DFT results

HSE06 hybrid DFT predicts that V3Mo5 (Im-3m) has a calculated Eg of 0.00 eV.

DFT (PBEsol) gives AgAlSiTe2Se2 (C2) a calculated Eg of 1.45 eV.

r2SCAN meta-GGA predicts that AuCd-type NbPt (+1.6% axial strain in the [001] direction) has a density of states within about 0.2 eV of the Fermi energy of 0.837 states/eV per atom, an average vF of 4.144 10⁵ m/s, a strain energy per atom of 3.941 meV per atom and a stress along the uniaxial loading direction (positive for tension) of 4.852 GPa.

HSE06 hybrid DFT predicts that ordered In0.4Al0.6P (I-4m2) (P = 1 GPa) has a calculated Eg of 2.22 eV.

DD-r2SCANH predicts that LaBiO4 (C2/c) has a calculated lowest direct band-gap energy E_dir of 3.028 eV.

DFT-LDA predicts that Al5Ge3 (P1) (keeping the Si5Ge3 lattice) has a density of states within about 0.2 eV of the Fermi energy of 0.480 states/eV per atom.

r2SCAN meta-GGA predicts that Sr2CaIn3Bi6 (C2/m) has a lowest optical phonon frequency at Γ (imaginary shown as negative) of 15.16 cm⁻¹.

r2SCAN meta-GGA gives ordered Sn0.4Si0.2Ge0.4 (R3m) (P = 8 GPa) a cell volume per atom of 24.2 A^3/atom.

HSEsol predicts that TaW2Ti (Imm2) (on the lattice of TaW2Mo) has a density of states within about 0.2 eV of the Fermi energy of 0.678 states/eV per atom and an average vF of 5.222 10⁵ m/s.

r2SCAN+D3(BJ) gives Al2S2Se (C2/m) a cell length a of 19.62 Å, a b lattice parameter of 3.568 Å, a lattice parameter c of 6.029 Å, a mass density of 3.105 g/cc, an average distance from each atom to its closest neighbor of 2.288 Å and a lattice parameter β (conventional cell) of 93.16 degrees.

DFT (PBEsol) gives MgZnSiO4 (Cmc2_1) a hole effective mass mh* harmonically averaged over directions of 1.389 m₀ and a highest Γ-point phonon frequency of the simulation cell of 827.4 cm⁻¹.

Measurements on MoS2 (R3m) find a volume of 17.61 Å³/atom (diffraction). LDA+SOC predicts that 3R-MoS2 (R3m) has a cell volume per atom of 16.9 A^3/atom.

HSE06 hybrid DFT gives ordered Ga0.25Al0.75Sb (R3m) a calculated Eg of 1.29 eV.

HSE06+D3(BJ) gives GaTeI (P-1) a cell volume per atom of 33.0 A^3/atom.

DFT (PBEsol) predicts that In3P2As (Pmm2) has a cell volume per atom of 26.3 A^3/atom.

DFT (PBEsol) predicts that Y2InSe (R-3m) has an elastic stiffness constant C13 of 60.67 GPa, an elastic stiffness constant C33 of 96.41 GPa, an elastic stiffness constant C44 of 57.40 GPa, a ħω_p (directional average) of 3.663 eV, a ħω_p,ab of 3.724 eV and a ħω_p,c of 3.536 eV.